crystal  space group  case  functional  remark  result  experiment
BaYAgS2Se  Cmcm  antimony substitutional on selenium (Sb(Se)), substitution level 1/6  r2SCAN+D3(BJ)  -  substitution energy 3.18 eV  -
Ca2Ir2O7  I41/amd  -  HSE06 hybrid DFT  -  density of states within about 0.4 eV of the Fermi level 0.422 states/eV per atom  -
Na2ZrF6  P-31m  neutral sodium self-interstitial (Na(i)), supercell size: 27 atoms, reference: pure elements  MACE-MPA-0 (machine-learned potential)  -  formation energy -0.89 eV  -
Ti2Nb2CN3  P4mm  phosphorus substitutional on nitrogen (P(N)) (site 3 of 3), substitution level 1/12  HSE06 hybrid DFT  doubtful: the cell isn't fully relaxed  density of states within about 0.4 eV of the Fermi level 0.350 states/eV per atom  -
K3ZrTa2O9  P-3m1  neutral tantalum vacancy (V(Ta)), supercell size: 30 atoms  r2SCAN meta-GGA  -  density of states within about 0.4 eV of the Fermi level 0.344 states/eV per atom  -
Cu3Ge  I4/mmm  (100) surface, 14.7 Å film  mBEEF  doubtful: it includes the strain energy of another functional's geometry  surface energy 1.18 J/m²  -
UPdIn  P-62m  -  DFT-LDA  -  density of states within about 0.2 eV of the Fermi level 2.411 states/eV per atom; spin polarisation near the Fermi level 77.72 %; largest spin moment on one atom 1.933 μB  ordered moment 1.5 μB (for U)
V11Ir  Immm  (001) surface plane, 18.7 Å thick layer  r2SCAN meta-GGA  -  surface energy 2.94 J/m²  -